Simulation summary

According to DFT-r2SCAN, PNbS4 (I-4) (+1% biaxial strain in the (001) plane) has a volume per atom of 26 Å3/atom.

According to DFT-PBEsol, Ge2SeTe (Cm) (-0.75% uniaxial strain along [010]) has a volume per atom of 24 Å3/atom.

According to DFT (LDA), CuF (Fm-3m) has a volume per atom of 11 Å3/atom.

At the SevenNet-0 (machine-learned potential) level, CoNi3CuAl5 (P4mm) shows an enthalpy of formation of -0.6 eV per atom.

At the DFT-HSE06 level, a sheet of Sb2Te3 shows an E_vac − E_CBM of 4.1 eV.

At the DFT-PBE level, AgCaAlAs2 (Pmmm) shows an electronic density of states near the Fermi level (within about 0.2 eV) of 0.347 states/eV per atom.

According to PBE+D3(BJ), ZrSn2S5Se (P3m1) has a calculated direct band gap of 1.094 eV.

According to DFT (LDA), CuBiTe2 (P-4m2) has an electronic density of states near the Fermi level (within about 0.2 eV) of 0.080 states/eV per atom.

According to MACE-MPA-0 (machine-learned potential), W3Mn3B4 (Amm2) (+3% uniaxial strain along [001]) has a volume per atom of 10 Å3/atom.

According to SevenNet-0+D3(BJ) (machine-learned potential), Mg4Hf2SnSiN8 (P1) has a min. optical phonon freq. at Γ (imag. as negative) of 101.8 cm^-1.

At the DFT-PBE level, Mn6PtNiN2 (P4/mmm) shows an electronic density of states near the Fermi level (within about 0.2 eV) of 1.309 states/eV per atom.

Measurements on MnO2 (β) find a band gap of 0.26 eV (thermal gap from intrinsic conduction, intrinsic conductivity vs temperature). According to DFT-PBE, ramsdellite MnO2 (Pnma) has a calculated band gap of 0.8 eV.

According to DFT-PBE, Al2AsSb (F-43m) (-1.5% biaxial strain in the (001) plane, other dimensions held) has a hole effective mass (harmonic mean over directions) of 0.205 m_e.

When Ca2In (Pnma) is measured, a = 7.275, b = 5.371, c = 9.99 Å (diffraction, on the paper's own axes). At the DFT-PBEsol level, Ca2In (Pnma) (+2% biaxial strain in the (001) plane) shows a unit-cell parameter a of 7.226 Å, a b lattice parameter of 5.418 Å, a cell parameter along the c axis of 9.712 Å, a density ρ of 3.406 g/cm³, an average nearest-neighbour interatomic distance of 3.226 Å and a shortest Ca–neighbor distance in the first coordination shell of 3.174 Å.

According to PET-OMat-S (machine-learned potential), HfTiTa2Nb2C6 (P3m1) (+1.2% uniaxial strain along [0001]) has a volume per atom of 11 Å3/atom.

According to DFT-PBE, ZrSi2O6 (C222) (at 12 GPa) (remark: doubtful) has a volume per atom of 14 Å3/atom.

At the DFT (LDA) level, Pb2TiHfO6 (Pmm2) shows a largest Ti–ligand distance in the first coordination shell of 2.015 Å.

At the PET-OMat-S (machine-learned potential) level, MgZn2O3 (Cmc21) (-0.8% uniaxial strain along [010]) shows an energy difference ΔE with respect to the unstrained lattice of 0.289 meV atom⁻¹ and an applied uniaxial stress (σ > 0 for tension) of -0.950 GPa.

At the DFT-PBEsol level, LiInOTe (Pmm2) (-0.75% biaxial strain in the (001) plane) shows a volume per atom of 21 Å3/atom.

At the DFT-r2SCAN level, β-NaS (P63/mmc) (at 2 GPa) shows an electron effective mass m* of 0.54 m_e.

At the GLLB-SC level, elpasolite K2NaAlF6 shows an electron effective mass m* of 0.61 m_e.

As measured, unstrained BaTiO3 (orthorhombic, Amm2) has a refractive index of 2.395 (at 589 nm, least principal value). As measured, unstrained BaTiO3 (tetragonal perovskite, P4mm) has an electronic permittivity of 5.3 (single crystal, ellipsometry). According to DFT-PBEsol, BaTiO3 (Amm2) (-0.75% uniaxial strain along [001]) has a min. optical phonon freq. at Γ (imag. as negative) of -115.6 cm^-1, an orientationally averaged electronic relative permittivity εr,∞ of 6.118 and an orientationally averaged refractive index in the long-wavelength limit of 2.474.

At the GLLB-SC level, ScIn2GaN4 (P3m1) (-1.2% biaxial strain in the (0001) plane) shows a calculated direct band gap of 1.725 eV.

As measured, unstrained BaS (NaCl structure, Fm-3m) has a smallest direct gap of 3.94 eV (2 K, at X). At the HSE06@PBE level, BaS (P63/mmc) (+0.8% uniaxial strain along [1-100]) shows a calculated direct band gap of 3.349 eV.